Simulation summary

## ZrSi2N4 [R3m]
r²SCAN results
volume per atom: 10.5 A^3/atom

## SrO2 [Cmcm]
GGA-PBEsol results
lowest zone-center optical phonon frequency (negative if imaginary): 100.6 cm⁻¹
mean high-frequency relative permittivity: 2.865
long-wavelength index of refraction (isotropic average): 1.693

## In$_{5}$IrLa [P4/mmm]
HSE results
theoretical bandgap: 0.00 eV

## SnTl$_{2}$ZnAs$_{4}$ [I$\bar{4}$2m], cell parameters taken from ZnTl$_{2}$SnP$_{4}$
HISS results
theoretical bandgap: 0.58 eV

## Mg2Nb2S7 [C2/m]
MS1 results
ΔE$_{f}$: -0.97 eV per atom

## Pb$_{2}$Ge$_{3}$C [Cm], under 4 GPa pressure
r²SCAN results
length of lattice vector a: 13.18 Å
lattice parameter b: 3.971 Å
c lattice constant: 5.730 Å
mass density: 7.865 g/cm^3
mean nearest-neighbour distance: 2.232 Å
shortest bond length from Ge to its first coordination sphere: 1.946 Å

## zinc-blende BeO, +2% (110) biaxial strain
GGA-PBEsol results
volume per atom: 7.0 A^3/atom
measured: unstrained BeO (P63mc): volume = 6.90 Å³/atom (diffraction)

## Rh$_{2}$Y$_{2}$Mg [Immm], under 1.5 GPa pressure
LDA (VWN) results
average DOS within approximately ±0.2 eV of the Fermi level: 0.529 states/eV per atom

## Al$_{2}$ScLa [Fm$\bar{3}$m]
TPSS results
average DOS within approximately ±0.2 eV of the Fermi level: 0.424 states/eV per atom
Fermi velocity averaged over the Fermi surface: 4.308 10⁵ m/s

## VLiBeO$_{4}$ [I$\bar{4}$]
GGA-PBEsol results
isotropic shear modulus μ (Hill approximation): 39.33 GPa
VRH Young's modulus: 96.58 GPa
C$_{11}$: 100.5 GPa
C$_{12}$: 28.71 GPa
C$_{13}$: 42.84 GPa

## PtCu3Al4 [P4/mmm]
r²SCAN results
mass density: 7.656 g/cm^3
mean nearest-neighbour distance: 2.584 Å
length of lattice vector a: 3.080 Å
c lattice constant: 11.28 Å
avg. NN distance at the Pt site (14 neighbors): 2.795 Å

## InNbTaC [P$\bar{6}$m2]
GGA-PBEsol results
lowest zone-center optical phonon frequency (negative if imaginary): 60.11 cm⁻¹
phonon-induced electrical resistivity parallel to the basal plane at room temperature: 16.47 μΩ-cm
c-axis ρ$_{e}$-ph at room temperature: 35.49 μΩ-cm
λ$_{ep}$: 0.328
electron MFP at room temperature: 7.661 nm